[PET-OMAD-S+D3(BJ) (machine-learned potential)] wurtzite AlSb (P63mc): volume per atom = 28.2 Å^3/atom; vs experiment: AlSb (F-43m): volume = 28.86 Å³/atom (diffraction)
[Stillinger-Weber (force field)] ordered CdS0.2Te0.8 (R3m), -1.6% strain applied along the [11-20] axis: energy relative to the unstrained structure = 1.558 meV/atom, stress along the uniaxial loading direction (positive for tension) = -0.975 GPa
[r2SCAN] KLaZr2O6 (P4/mmm): computed energy gap = 3.54 eV
[PBE] 8H-ZnS (P63mc), +0.8% biaxial strain in the (0001) plane: volume per atom = 20.4 Å^3/atom; vs experiment: unstrained ZnS (8-layer polytype, P63mc): volume = 19.71 Å³/atom (diffraction)